Calculated properties

With DD-r2SCANH with spin-orbit coupling, we obtain for TlCuSe4 [Pna21] a calculated bandgap energy of 1.5 eV.

Calculations on VWO4 [P-1] with HSEsol yield a calculated bandgap energy of 1.5 eV.

With revTPSS, we obtain for rock-salt AsSc a calculated bandgap energy of 0.0 eV. As measured, it has a band gap of 0 eV (metallic, no gap).

Calculations on RbSb2Zn2 [No. 62] with r2SCAN yield a calculated bandgap energy of 0.0 eV.